PBEsol run on Co2Pt2NiAl (space group C2/m), -3% uniaxial strain along [001] finished: atomic volume = 12.3 A^3/atom
HISS+SOC run on WB4 (space group Immm, orthorhombic), +2.25% shear strain between [100] and [010] finished: density of states within about 0.2 eV of the Fermi energy = 0.055 states/eV per atom, total energy per atom referenced to zero strain = 4.232 meV/atom, shearing stress = 7.334 GPa
r²SCAN+D3(BJ) run on C5H10N10S2 (space group P-1, triclinic) (remark: doubtful: two programs disagree under rVV10) finished: atomic volume = 11.7 A^3/atom
r2SCAN run on Hf3Ga2 (space group P4/mbm) finished: atomic volume = 19.1 A^3/atom
optB88-vdW run on Co2LaP (space group Cmmm, orthorhombic), no spin finished: density of states within about 0.4 eV of the Fermi energy = 0.820 states/eV per atom
PBEsol run on PtPdTe4 (space group Pca2_1, orthorhombic) finished: calculated bandgap = 0.00 eV
PBEsol run on SnCu2 (space group P6_3/mmc, hexagonal) finished: formation energy = 0.13 eV atom⁻¹
MACE-MPA-0 (machine-learned potential) run on Ni2Cu4SnBi7 (space group Pm) finished: bulk modulus = 65 GPa
mTASK run on Li5NBr2 (space group Immm, orthorhombic) finished: calculated minimum direct band gap = 4.689 eV
HSE06 run on anti-La2O3-type Mg3N2, +3% biaxial strain in the (11-20) plane, other dimensions held finished: calculated minimum direct band gap = 2.414 eV, directional harmonic mean hole mass ⟨1/m_h*⟩⁻¹ = 0.432 m₀, total energy per atom referenced to zero strain = 16.17 meV/atom, average of the two in-plane principal stresses (tension taken as positive) = 7.120 GPa [measured: unstrained Mg3N2 (Ia-3): band gap = 2.8 eV]
r²SCAN+rVV10 run on CoCdSe2 (space group P-4m2, tetragonal) (remark: not the ground state) finished: net magnetic moment μ = 0.75 μ_B/atom
LDA run on Cl (space group Cmce), at 1.5 GPa (remark: without LO-TO splitting) finished: highest Γ-point phonon frequency = 436 cm⁻¹ [measured: Cl (Cmce) at ambient pressure: highest zone-centre phonon = 540 cm⁻¹ (15 K, Raman spectroscopy)]
PET-MAD-S 1.6 (machine-learned potential) run on La2Rh2PdGa3 (space group Amm2) finished: formation energy = -0.91 eV atom⁻¹
optB86b-vdW run on LiNbIrAl (space group F-43m) finished: atomic volume = 14.6 A^3/atom
SCAN run on SnCu4Mg (space group F-43m, cubic), -2.25% uniaxial strain along [001] finished: density of states within about 0.2 eV of the Fermi energy = 0.139 states/eV per atom
r2SCAN run on Al5RhCo (space group R3m, rhombohedral) finished: net magnetic moment μ = 0.12 μ_B/atom